Computed values

Within HSE, a Se_O center (4-fold site) in A-La₂O₃ (1-in-27 replacement) is found to have a calculated width of the largest electronic gap close to EF of 4.487 eV and a calculated energy gap between occupied and unoccupied states of 4.487 eV. Measurements on undoped La2O3 (P-3m1) find a band gap of 5.7 eV.
A neutral Cd interstitial in K2CdAsH (space group P21/m) (30-atom cell) was studied in DD-RSH-CAM, where its calculated width of the largest electronic gap close to EF equals 1.813 eV and its calculated energy gap between occupied and unoccupied states equals 1.813 eV.
Within r2SCAN+D3(BJ), Cu substituting for Zn in Sr3ZnPtO6 (space group R-3c) (1 in 4) is found to have a calculated width of the largest electronic gap close to EF of 1.555 eV and a calculated energy gap between occupied and unoccupied states of 1.311 eV.
Within HSE, a Mo_Zn center in hexagonal ZnTe (space group P6₃mc, No. 186) (1-in-18 replacement) (remark: doubtful: a missing or small moment may come from starting with too little spin, or none) is found to have a calculated width of the largest electronic gap close to EF of 1.406 eV and a calculated energy gap between occupied and unoccupied states of 1.406 eV. In experiments on ZnTe (P63mc), the band gap is 2.3 eV (nanostructure, micro-photoluminescence of single nanowires at room temperature).
Within vdW-DF-cx, an Al_Cd center in PbCdI₄ (space group C2/m, No. 12) (1-in-6 replacement) is found to have a calculated width of the largest electronic gap close to EF of 1.239 eV and a calculated energy gap between occupied and unoccupied states of 0.000 eV.
Within HSE, ReGaSi (space group P4/nmm, No. 129) is found to have a calculated width of the largest electronic gap close to EF of 0.705 eV and a calculated energy gap between occupied and unoccupied states of 0.705 eV.
Within HSE, a Rbᵢ⁰ center in glaserite-type Rb₁.₅Na₀.₅RuO₄ (28 atoms per supercell) is found to have a calculated width of the largest electronic gap close to EF of 1.232 eV, a calculated energy gap between occupied and unoccupied states of 0.054 eV, a total spin moment ms of the cell of 7 μB and a largest local spin magnetic moment μ_spin of 0.935 μB.
Within HSE, a V_Zn⁰ center (next to 4 S) in Cd₂ZnS₂Se (space group R3, No. 146) (48 atoms per supercell) is found to have a calculated width of the largest electronic gap close to EF of 2.092 eV and a calculated energy gap between occupied and unoccupied states of 0.000 eV.
A neutral H vacancy in HNiOF (space group R3m) (28-atom cell) was studied in HSE, where its calculated width of the largest electronic gap close to EF equals 2.715 eV, its calculated energy gap between occupied and unoccupied states equals 2.192 eV, its total spin moment ms of the cell equals 15 μB and its largest local spin magnetic moment μ_spin equals 1.804 μB.
tetradymite (Bi₂Te₂S) (space group R-3m, No. 166) was studied in DFT-LDA, where its calculated width of the largest electronic gap close to EF equals 0.278 eV and its calculated energy gap between occupied and unoccupied states equals 0.278 eV. Measurements on it find a band gap of 0.22 eV (polycrystal, from the Seebeck coefficient against temperature).
CsRbHgSn (space group Amm2) was studied in HSE, where its calculated width of the largest electronic gap close to EF equals 0.606 eV and its calculated energy gap between occupied and unoccupied states equals 0.606 eV.
A Cd_Zn center in ilmenite-type ZnSiO₃ (space group R-3, No. 148) (1-in-8 replacement) was studied in HSE, where its calculated width of the largest electronic gap close to EF equals 5.630 eV and its calculated energy gap between occupied and unoccupied states equals 5.630 eV.
Within TASK, a P_S center (site 2 of 2) in RbAg₃S₂ (space group C2/m, No. 12) (1-in-12 replacement) is found to have a calculated width of the largest electronic gap close to EF of 1.033 eV and a calculated energy gap between occupied and unoccupied states of 0.000 eV.
Within DFT-LDA, InGaSe2 (space group P-6m2) is found to have a calculated width of the largest electronic gap close to EF of 0.284 eV and a calculated energy gap between occupied and unoccupied states of 0.284 eV.
Within HSE, a Mn_Fe center (next to 2 Se and 4 Te) in ordered FeTe₁.₅Se₀.₅ (space group Pm, No. 6) (1-in-8 replacement) is found to have a calculated width of the largest electronic gap close to EF of 0.608 eV, a calculated energy gap between occupied and unoccupied states of 0.608 eV, a total spin moment ms of the cell of 1.002 μB and a largest local spin magnetic moment μ_spin of 2.007 μB.
PtSe (space group P4₂/m, No. 84) was studied in HSE, where its calculated width of the largest electronic gap close to EF equals 0.931 eV and its calculated energy gap between occupied and unoccupied states equals 0.931 eV.
SrSiO3 (space group Pm-3m) was studied in DD-PBE0, where its calculated width of the largest electronic gap close to EF equals 5.801 eV and its calculated energy gap between occupied and unoccupied states equals 5.801 eV.
Within PBEsol0, ordered InP₀.₆₂₅As₀.₃₇₅ (space group P3m1, No. 156) is found to have a calculated width of the largest electronic gap close to EF of 1.508 eV and a calculated energy gap between occupied and unoccupied states of 1.508 eV.
A neutral In vacancy (4-fold site) in Ba2In2O5 (space group Pmm2) (36-atom cell) was studied in r²SCAN (remark: doubtful: the moment doesn't fit the electron count, so bands are partly filled on this k-mesh), where its calculated width of the largest electronic gap close to EF equals 1.679 eV and its calculated energy gap between occupied and unoccupied states equals 0.000 eV. As measured, Ba2In2O5 (Ima2) has an optical gap of 2.94 eV (at an unstated temperature, by diffuse reflectance spectroscopy, on a polycrystal).
Within HSE, Cd₃Zn₄S₃Te₄ (space group R3m, No. 160) is found to have a calculated width of the largest electronic gap close to EF of 0.783 eV and a calculated energy gap between occupied and unoccupied states of 0.783 eV.
Within PBE0, CdZnGeO₄ (space group Cm, No. 8) is found to have a calculated width of the largest electronic gap close to EF of 2.905 eV and a calculated energy gap between occupied and unoccupied states of 2.905 eV.
A Sn_Si center in ordered CdSiP₁.₅As₀.₅ (space group C2, No. 5) (doped with 8.33% tin) was studied in B1WC (remark: doubtful: differences from other cells or methods may come from unequal k-meshes, smearings or other settings), where its calculated width of the largest electronic gap close to EF equals 2.073 eV and its calculated energy gap between occupied and unoccupied states equals 2.073 eV.
Within optB88-vdW, Ir substituting for Bi (site 2 of 2) in GeBi4Te7 (space group P-3m1) (1 in 12) is found to have a calculated width of the largest electronic gap close to EF of 0.369 eV and a calculated energy gap between occupied and unoccupied states of 0.369 eV. Measurements on undoped GeBi4Te7 (P-3m1) find a band gap of 0.22 eV (0 K).
Within GW (G0W0@r2SCAN), a S_As center in Rb₂GeAs₂ (space group Ibam, No. 72) (1-in-12 replacement) is found to have a calculated width of the largest electronic gap close to EF of 1.126 eV and a calculated energy gap between occupied and unoccupied states of 1.126 eV.
A P_Si center (site 8 of 10) in SnGeSi₁₀ (space group Pmm2, No. 25) (1-in-20 replacement) was studied in TPSSh, where its calculated width of the largest electronic gap close to EF equals 0.461 eV and its calculated energy gap between occupied and unoccupied states equals 0.000 eV.
A V_Mg⁰ center (next to 4 Te) in ordered MgS₀.₂₅Te₀.₇₅ (space group Pmm2, No. 25) (32 atoms per supercell) was studied in DD-r2SCANH, where its calculated width of the largest electronic gap close to EF equals 1.812 eV, its total spin moment ms of the cell equals 1.999 μB and its largest local spin magnetic moment μ_spin equals 0.321 μB.
Within HSE, Te substituting for Cl (site 2 of 2) in Rb4AuICl2 (space group P2/m) (1 in 8) is found to have a calculated width of the largest electronic gap close to EF of 2.349 eV, a calculated energy gap between occupied and unoccupied states of 1.193 eV and a total spin moment ms of the cell of 1 μB.
BiTaO₄ (space group Pnc2, No. 30) was studied in HISS, where its calculated width of the largest electronic gap close to EF equals 5.059 eV and its calculated energy gap between occupied and unoccupied states equals 5.059 eV. Experimentally, BiTaO4 (phase not stated) has a band gap of 2.6 eV.
Within DD-RSH-CAM, a La_Ba center in BaSF (space group C2/m, No. 12) (1-in-8 replacement) is found to have a calculated width of the largest electronic gap close to EF of 3.228 eV, a calculated energy gap between occupied and unoccupied states of 3.228 eV, a total spin moment ms of the cell of 1 μB and a largest local spin magnetic moment μ_spin of 0.333 μB. In experiments on undoped BaSF (C2/m), the band gap is 2.7 eV (optical reflectance).
Within HSE, a Cr_Mn center in LaMnF₅ (space group C2/c, No. 15) (1-in-4 replacement) (remark: not the ground state) is found to have a calculated width of the largest electronic gap close to EF of 3.685 eV, a calculated energy gap between occupied and unoccupied states of 3.685 eV, a total spin moment ms of the cell of 19 μB and a largest local spin magnetic moment μ_spin of 4.411 μB.
A V_Ca⁰ center (site 1 of 2) in KCa₂O₆I (space group R3, No. 146) (40 atoms per supercell) was studied in DD-r2SCANH, where its calculated width of the largest electronic gap close to EF equals 3.160 eV, its calculated energy gap between occupied and unoccupied states equals 1.262 eV, its total spin moment ms of the cell equals 2 μB and its largest local spin magnetic moment μ_spin equals 0.504 μB.
Within r²SCAN, a Zn_Mg⁰ center (site 2 of 2) in ordered Mg₀.₇₅Zn₀.₂₅O (space group C2/c, No. 15) (32 atoms per supercell) is found to have a calculated width of the largest electronic gap close to EF of 3.694 eV and a calculated energy gap between occupied and unoccupied states of 3.694 eV.